| compound | symmetry | theory | remark | formation energy from the elements [eV/atom] | expt. |
|---|---|---|---|---|---|
| Ti-Nb-W-Ru compound TiNbWRu | Pmmm | rev-vdW-DF2 | - | -0.27 | - |
| Ba-Rh-Ir-Ga compound BaRhIrGa₂ | I4̄m2 | r2SCAN | - | -0.65 | - |
| LaIr₂SiAs | I4mm | r2SCAN+SOC | - | -0.94 | - |
| GaSe | P63/mmc | r2SCAN+D3(BJ) | - | -0.33 | GaSe (P-6m2): formation enthalpy = -159 kJ/mol (298 K) |
| TaV3N4 | Cmm2 | SevenNet-l3i5 (machine-learned potential) | - | -1.10 | - |
| TaV₃CN | Cm | r2SCAN | doubtful: the cells may differ in a second way, such as a distortion that only some of them made, so their differences needn't come from the stated change | -0.80 | - |
| magnesium tantalum boride MgTa₃B₈ | P6/mmm | SevenNet-0 (machine-learned potential) | - | -0.61 | - |
| CaRh2B2 | Fddd | PET-OMAD-S (machine-learned potential) | - | -0.62 | - |